Task: estimate the DFT (r2SCAN) result for Mo3ScCo8 (P-1) (middle pair).
Answer: shortest distance between the two Sc atoms 3.312 Å

Q: What does SevenNet-0 (machine-learned potential) give for a neutral Sn vacancy in Cu4In3Sn (Pmm2) (32-atom cell, from the pure elements)?
A: The formation energy is 0.96 eV.

Q: What does hybrid DFT (HSE06) give for the (10-10) surface of Mo2PtC (P-3m1) (10.0 Å film)?
A: The calculated band gap is 0.00 eV.

Task: estimate the r2SCAN+rVV10 result for Pt₂TeSCl₄ (P1, triclinic) (remark: doubtful: two programs disagree under rev-vdW-DF2).
Answer: lattice constant c 7.667 Å

Q: What does HISS give for a (100)-oriented surface of NbRh₅ (Cmmm, orthorhombic) (5.7 Å thick film)?
A: The density of states within about 0.2 eV of the Fermi level is 0.987 states/eV per atom.

Task: estimate the hybrid DFT (HSE06) result for a Se_O center in powellite (calcium molybdate) (1 out of 16).
Answer: substitution energy 4.30 eV

Q: What does vdW-DF-cx give for a (100) thin film of IrNi₄ (approximately 8 Å thick, {310} in cubic notation)?
A: The work function is 4.48 eV.

Task: estimate the DFT (r2SCAN) result for a Si_In center in Ag₂In₂SeTe₃ (C2, monoclinic) (1 out of 8).
Answer: lattice constant a 14.02 Å, lattice constant b 6.429 Å, lattice constant c 6.402 Å, mean distance from the doped site to its 4 nearest neighbours 2.599 Å and change in volume per atom -1.016 %

Task: estimate the HSE03 result for Ag₂CdP₂S₆ (C2/c, monoclinic).
Answer: calculated band gap 2.76 eV
Experimentally, it has a band gap of 2.49 eV (298 K, diffuse reflectance).

Q: What does DFT (LDA) give for a (010)-oriented surface of Ga₂V₂O₇ (C2/m, monoclinic) (12.8 Å thick film)?
A: The largest spin moment on one atom is 0.922 μB.

Q: What does DFT-PBEsol give for a V_Zn× center in Mg₄CdZnO₆ (C2/m, monoclinic) (supercell of 48 atoms) (remark: doubtful: the moment doesn't fit the electron count, so bands are partly filled on this k-mesh)?
A: The net spin moment of the cell is 1.799 μB and the largest spin moment on one atom is 0.130 μB.

Q: What does r2SCAN+rVV10 give for Sn substituting for Hf in HfTe5 (Cmcm) (1 in 6) (remark: doubtful)?
A: The substitution energy is 3.81 eV.

Q: What does DFT (r2SCAN) give for a (100) thin film of Ca₂MgPt₂ (~9 Å thick) (remark: doubtful)?
A: The density of states within about 0.2 eV of the Fermi level is 0.426 states/eV per atom.

Q: What does hybrid DFT (HSE06) give for a Nb_Hf center (site 2 of 2) in ordered Hf₀.₇₅Zr₀.₂₅O₂ (I4̄2m, tetragonal) (1 out of 12) (remark: doubtful: differences from other cells or methods may come from unequal k-meshes, smearings or other settings)?
A: The largest spin moment on one atom is 0.571 μB.

Task: estimate the SevenNet-l3i5 (machine-learned potential) result for a V_Al× center (next to 1 P and 3 Sb) in GaAl₄PSb₄ (Cm, monoclinic) (30-atom simulation cell, with respect to the elemental phases).
Answer: formation energy 1.80 eV

Task: estimate the DFT-PBEsol result for a (112̄0)-oriented surface of HfAuZn₄ (P6/mmm, hexagonal) (8.6 Å thick film).
Answer: density of states within about 0.2 eV of the Fermi level 0.475 states/eV per atom

Task: estimate the DFT-PBEsol result for Y₈FeGa₂ (C2/m, monoclinic) (remark: without LO-TO splitting).
Answer: highest zone-center phonon frequency 197 cm⁻¹

Task: estimate the HSE06+D3(BJ) result for Hf2VS4Te2 (C2/m).
Answer: calculated band gap 0.00 eV

Q: What does HISS give for Na₁₀AsPO₈Te₂ (P4̄m2, tetragonal)?
A: The calculated band gap is 3.83 eV.

Task: estimate the DFT (r2SCAN) result for the (001) surface of ZnVO3 (Pnma) (5.0 Å film).
Answer: surface energy 1.11 J/m²

Q: What does DFT (r2SCAN) give for an Al_Sn center (next to 3 Si and 1 Sn) in ordered Sn₀.₃₇₅Si₀.₆₂₅ (P3m1, trigonal) (x_Al = 8.33%)?
A: The density of states within about 0.4 eV of the Fermi level is 0.133 states/eV per atom.

Task: estimate the DFT-PBEsol result for the (110) surface of Co3Cu (P4/mmm) (7.0 Å film).
Answer: calculated band gap 0.00 eV

Task: estimate the hybrid DFT (HSE06) result for Nb5Ge3 (Fmmm).
Answer: density of states within about 0.4 eV of the Fermi level 0.338 states/eV per atom

Task: estimate the DFT-PBEsol result for a (001)-oriented surface of Na₄SnSe₄ (P4̄2₁c, tetragonal) (10.9 Å thick film).
Answer: surface energy 0.33 J/m²

Q: What does SevenNet-l3i5 (machine-learned potential) give for NbO2 (Pnma)?
A: The volume is 13.2 Å³ per atom.
As measured, NbO2 (I41/a) has a volume of 11.72 Å³/atom (diffraction).

Q: What does DFT-PBEsol give for a (001) thin film of Zr₂ZnC (thickness: approx. 9 Å, indexing: ordered cell, substitution: Hg for outermost Zn)?
A: The work function is 4.01 eV.

Q: What does hybrid DFT (HSE06) give for Pd4AuCu3 (P4/mmm)?
A: The density of states within about 0.4 eV of the Fermi level is 0.392 states/eV per atom.

Q: What does r2SCAN+D4 give for a (010)-oriented surface of La₆SbBi₅ (C2/m, monoclinic) (13.9 Å thick film) (remark: doubtful: it includes the strain energy of another functional's geometry)?
A: The surface energy is 1.01 J/m².

Task: estimate the DFT (r2SCAN) result for Ag substituting for Zr in Al4Zr2C5 (R-3m) (1 in 6).
Answer: lattice constant a 3.350 Å, lattice constant c 40.88 Å, mean distance from the doped site to its 6 nearest neighbours 2.481 Å and change in volume per atom 0.125 %

Task: estimate the DFT (r2SCAN) result for a (001)-oriented surface of Pd₂SnP (Pnma, orthorhombic) (13.6 Å thick film) (remark: doubtful).
Answer: density of states within about 0.2 eV of the Fermi level 0.360 states/eV per atom

Q: What does PBEsol+DMFT give for Li₂MgRuO₄ (P2/m, monoclinic)?
A: The largest lasting moment of a d shell in the paramagnet is 1.685 μB and the largest instantaneous moment of a d shell is 2.037 μB.

Task: estimate the DFT (r2SCAN) result for the (110) surface of Mg3HfPd4 (P4/mmm) (6.9 Å film).
Answer: surface energy 1.30 J/m²